VAg6In (#123) by MACE-MPA-0 (machine-learned potential) (remark: not the ground state) → GH 21.32 GPa, VRH Young's modulus 58.20 GPa, single-crystal elastic constant C11 89.75 GPa, single-crystal elastic constant C12 60.96 GPa, single-crystal elastic constant C13 66.22 GPa, single-crystal elastic constant C33 81.27 GPa
Mg4MnCd3S4Te4 (#8), +1.5% [010] uniaxial strain by HSE → calculated E_gap 2.3 eV
InSnBi (#62) by r²SCAN → formation energy per atom 0.1 eV per atom
Ir3Co5 (Pmm2) by MACE-MPA-0 (machine-learned potential) → compression modulus 249 GPa
HgZn3S4 (#156), biaxial ε∥ = -2%, (0001) plane by r²SCAN → volume per atom 20 A^3/atom
Ca2Ti2SnO8 (C2/m), +3% uniaxial strain along [001] by MACE-MPA-0+D3(BJ) (machine-learned potential) → volume per atom 13 A^3/atom
TiMn (P4/nmm) by BEEF-vdW (remark: doubtful: it relaxed to a cell whose proportions differ from the given one's by over 8%) → minimum optical phonon frequency ω_min at the Γ point (imaginary modes negative) 141.7 cm⁻¹
Sc4Sb3Se (#25) by GGA-PBEsol → near-Fermi-level density of states (DOS, window half-width ≈ 0.2 eV) 0.431 states/eV per atom
Ti3TaNb2GeSi2 (#8) by PET-OMAD-S (machine-learned potential) → formation energy per atom -0.7 eV per atom
MnRh5Cu2 (I4/mmm), -0.8% biaxial strain in the (100) plane by PET-OMat-S (machine-learned potential) → volume per atom 13 A^3/atom
orthorhombic SrCuO2 by GGA-PBEsol → net magnetic moment μ 0.0 μB per atom
Co6CdCu2Si3 (Cmmm) by PET-OMat-S (machine-learned potential) → GH 83.73 GPa, VRH Young's modulus 216.0 GPa, isotropic Poisson ratio (VRH) 0.290, longitudinal sound velocity vl (polycrystalline) 5.913 km s⁻¹, transverse elastic wave velocity in the polycrystal 3.217 km s⁻¹, elastic Debye temperature θD 472.2 K
CdNi4Ga3 (#166) by r²SCAN → volume per atom 13 A^3/atom
zirconium triselenide (#11) by r²SCAN+D3(BJ) → strong-absorption onset (α = 10 μm⁻¹) 1.710 eV, reflectance (589 nm) 32.11 %, refractive index at 589 nm 3.491, optical constant k at λ = 589 nm 0.633, refractive index at 193 nm 1.686, optical constant k at λ = 193 nm 2.188
Li4Bi2Al2Se3S5 (P1) by GGA-PBEsol → harmonic average of the effective mass of holes over crystal directions 0.935 m₀
Ba2ZnO3 (#164) by SevenNet-l3i5 (machine-learned potential) → volume per atom 18 A^3/atom; vs expt.: Ba2ZnO3 (C2/c): volume = 17.36 Å³/atom (diffraction)
C14H4Se12 (P-1) by r²SCAN+D3(BJ)-ATM (remark: doubtful: it includes the strain energy of another functional's geometry) → formation energy per atom 0.5 eV per atom
Sn2SSe3, free-standing 2D crystal by HSE06@PBE → calculated E_gap 1.5 eV
Co3Cu2Ni (#12) by GGA-PBEsol → avg. NN distance at the Ni site (12 neighbors) 2.470 Å
CoAgAu5 (R3m), spins alternating (11-20) planes by GGA-PBEsol → net magnetic moment μ 0.0 μB per atom
C2H3AuClN (#11), P = 2 GPa by r²SCAN+D3(BJ)+SOC → calculated E_gap 3.1 eV
rock-salt hafnium nitride by LDA (remark: without LO-TO splitting) → highest phonon wavenumber at q = 0 (without LO–TO splitting) 521 cm⁻¹
C12H28NiP2Se4 (#14), P = 4.5 GPa by rVV10 (remark: doubtful: the cell isn't fully relaxed) → harmonic average of the effective mass of holes over crystal directions 7.826 m₀
delta-Al3Ni2 (P-3m1) by PBEsol+DMFT → maximum PM-phase persistent d-shell moment 0.020 μ_B, maximum equal-time d-shell moment 0.937 μ_B, quasiparticle mass enhancement factor m*/mb 1.101